Computed values

We ran DFT-LDA on TiSn3S8 (Pm, #6) and found that its volume is 20.6 Å³/atom.

We ran DFT-LDA on MgAl2O4 (R3m, #160) (remark: doubtful: it includes the strain energy of another functional's geometry) and found that its energy of formation is -3.28 eV/atom. As measured, MgAl2O4 (spinel, Fd-3m) has a formation enthalpy of -552.6 kcal/mol (298.15 K, equilibrium).

We ran PBE+D3(BJ) on SnMoTe4 (P21/m, #11) and found that its energy of formation is -0.08 eV/atom.

When LaYCu2Sb4 (P4mm, #99) (+1.2% uniaxial deformation along [100]) is calculated with DFT-LDA, the computed band gap is 0.00 eV.

When Pb2ZrTiO6 (P4mm, #99) ((001) in-plane biaxial strain of +1.2%) is calculated with r²SCAN+rVV10, the volume is 13.6 Å³/atom.

When Cu2S (P43212) (+1% uniaxial strain along [110], other dimensions held) is calculated with r²SCAN+D3(BJ)-ATM, the computed smallest direct gap is 1.138 eV. Experiment gives Cu2S (monoclinic low chalcocite, P21/c) a smallest direct gap of 1.47 eV (nanostructure, film, UV-visible reflectance).

We ran r²SCAN+D3(BJ) on Ga2AlN3 (P3m1, #156) (-1.5% uniaxial deformation along [11-20]) and found that its mean electron mass is 0.22 m_e.

When fcc Pt is calculated with DFT (PBEsol), the density of states within about 0.2 eV of the Fermi level is 1.778 states/eV per atom, the mean Fermi velocity is 4.328 10⁵ m/s, the shear modulus (Hill average) is 70.68 GPa, the Young's modulus (Hill average) is 196.2 GPa, the elastic constant C11 is 364.2 GPa and the elastic constant C12 is 256.0 GPa. Experiment gives it a shear modulus of 61 GPa (fcc, commercial purity), a Young's modulus of 168 GPa (isotropic), a C11 of 347 GPa (fcc) and a C12 of 250.7 GPa (fcc, 298 K).

We ran MACE-MPA-0 (machine-learned potential) on MgBi2TiO6 (R3) and found that its energy of formation is -2.24 eV/atom.

We ran revPBE on Cu2InScO4 (P-3m1, #164) and found that its hole mass (harmonic mean over directions) is 2.813 m_e.

We ran DFT (PBE) on PdZrP2 (P4/nmm, #129) and found that its volume is 16.1 Å³/atom.

We ran HSEsol on Pb2FeNbO6 (P4/mmm, #123) and found that its net moment is 0.50 μB/atom.